* m-gallium(II) telluride: r²SCAN+D3(BJ) atomic volume 30.4 A^3/atom; vs measured: volume 29.94 Å³/atom (diffraction)
* Pt2Pd3Cu (P4/mmm), +1.6% uniaxial strain along [100]: r²SCAN+D3(BJ)-ATM atomic volume 14.4 A^3/atom
* indium(III) antimonide (P63/mmc), at 1 GPa: HSE06 (remark: doubtful: it includes the strain energy of another functional's geometry) enthalpy referenced to the rock salt (B1) polymorph 27.63 meV atom⁻¹
* Ca5Au4Al (P4/mmm): MS-B86bl D(E) averaged from about 0.2 eV below to about 0.2 eV above E_F 0.643 states/eV per atom
* Ga6PAs2Sb3 (P1): PBEsol (remark: doubtful: it relaxed to a cell whose proportions differ from the given one's by over 8%) atomic volume 25.1 A^3/atom
* CrIr7 (Fm-3m), -1.5% biaxial strain in the (111) plane: PET-OMat-S (machine-learned potential) atomic volume 13.9 A^3/atom
* B2Mo2Ta (P4/mbm), +2.4% (001) biaxial strain: r2SCAN (001) out-of-plane strain -1.444 %
* MgSc2SiSe6 (R-3): LDA Debye temperature from elastic constants 293.8 K
* FeNb2S6 (Cm), Cm atomic arrangement with 56% mixed pairs: PET-OMat-S (machine-learned potential) (remark: doubtful: it includes the strain energy of another functional's geometry) relative energy vs. the Cm ordering with 67% heteroatomic pairs 13.98 meV atom⁻¹
* As4Sc3 (I-43d), same cell size and shape as U3As4: HSEsol calculated band gap E_g 0.00 eV
* Si2C3 (R3m), at 2 GPa: MACE-MPA-0 (machine-learned potential) atomic volume 9.4 A^3/atom
* A15 SnV3, uniaxial strain ∥ [111]: -3.6%: LDA D(E) averaged from about 0.2 eV below to about 0.2 eV above E_F 1.451 states/eV per atom
* Al2TaZn (P4/mmm): WC bulk modulus B_0 138 GPa
* C16H8F2N2S2 (P21/c): SevenNet-l3i5 (machine-learned potential) (remark: doubtful: it includes the strain energy of another functional's geometry) formation enthalpy -0.14 eV atom⁻¹
* strontium fluorotitanate (R-3m): PBEsol calculated band gap E_g 4.33 eV
* AgAu4Sn3Sr2 (P-4m2), +1% (001) biaxial strain: r2SCAN D(E) averaged from about 0.2 eV below to about 0.2 eV above E_F 0.333 states/eV per atom, strain energy E_s 1.042 meV atom⁻¹, average of the two in-plane principal stresses (tension taken as positive) 0.677 GPa